Calculated properties

crystal; space group; system; theory; remark; result; experimental value
YNi2Au3; #191; -; r2SCAN; -; magnetic moment 0.00 Bohr magnetons per atom; -
SnV3O9; #9; -; r2SCAN+U; -; theoretical smallest direct gap 0.83 eV; -
Mn6Ga2Ge; #12; -; r2SCAN; -; "shear modulus of elasticity 49 GPa; E 123 GPa"; -
YRh2Pt5Al4; #139; -; r2SCAN; -; volume per atom 14.9 Å3/atom; -
Bi2UO6; P21/c; (21-1) surface; r2SCAN; -; surface energy 0.67 J/m²; -
CaCrSb; #189; -; r2SCAN+rVV10; -; volume per atom 24.1 Å3/atom; -
Ni3Pd13; #38; -; r2SCAN; -; magnetic moment 0.46 Bohr magnetons per atom; -
Cr2SnTe5; #11; -; r2SCAN+rVV10; the magnetic order is undecided; "largest local moment 3.12 Bohr magnetons; μ_0M_s 0.10 T; magnitude of the spin polarization at the Fermi level 8 %; magnetic energy difference ΔE = E_other − EFM (lowest-energy other order) -5 meV per magnetic atom"; -
PtSO4(111) surface; #229; -; r2SCAN; -; surface energy 0.24 J/m²; -
Y9C; #11; -; r2SCAN; -; volume per atom 30.6 Å3/atom; -
Bi2CuCoO6; #1; -; r2SCAN+U+rVV10; -; volume per atom 12.6 Å3/atom; -
CaFeSn3(100) surface; #223; -; r2SCAN; -; surface energy 0.67 J/m²; -
Al3SbAs2; Imm2; -; r2SCAN+rVV10; -; bulk modulus K 70 GPa; -
CrTiF8; #14; -; r2SCAN+U+rVV10; the magnetic order is undecided; magnetic moment 0.20 Bohr magnetons per atom; -
NiSi; C2/m; -; r2SCAN; -; bulk modulus K 194 GPa; NiSi (Pnma): bulk modulus 165 GPa (powder, 300 K, synchrotron X-ray diffraction in a diamond anvil cell)
Bi3RuO7; #20; -; r2SCAN; -; E_form -1.24 eV/atom; -
Fr2Nd2MgCdPo6; #38; -; r2SCANh; 4f levels left out; "theoretical smallest direct gap 2.03 eV; theoretical energy gap including spin-orbit interaction 1.33 eV"; -
B2O2S; #8; -; the RPA on formation and cohesion (on r2SCAN's orbitals); -; "RPA formation energy -1.85 eV/atom; cohesive energy E_coh from ACFDT-RPA 5.61 eV/atom"; -
Bi2CuInO6; #1; -; r2SCAN+rVV10; -; volume per atom 13.2 Å3/atom; -
KMn4As3; P4/mmm; -; r2SCAN; -; magnetic moment 0.00 Bohr magnetons per atom; -
Cu2Mo2O5; #51; -; r2SCAN+rVV10; -; volume per atom 12.7 Å3/atom; -
Ca3MoO6; #148; -; HSE06; -; "theoretical smallest direct gap 4.02 eV; theoretical energy gap including spin-orbit interaction 4.01 eV"; -
Mn5Al8; I-43m; -; r2SCAN; -; magnetic moment 0.00 Bohr magnetons per atom; -
YFe2SiC; #63; -; r2SCAN; -; "mass per unit volume 5.89 g/cm³; formation energy with respect to competing phases -12 meV/atom; cohesive energy of the solid 5.59 eV/atom; Fermi-level density of states 0.35 per eV per atom"; -